r2SCAN meta-GGA run on wurtzite InP (space group P63mc), +2% uniaxial strain along [0001] (remark: without LO-TO splitting) finished: ω_max(Γ) = 322 cm^-1; vs measured: InP (F-43m): highest zone-centre phonon 304 cm⁻¹ (at room temperature, by Raman scattering, on a single crystal)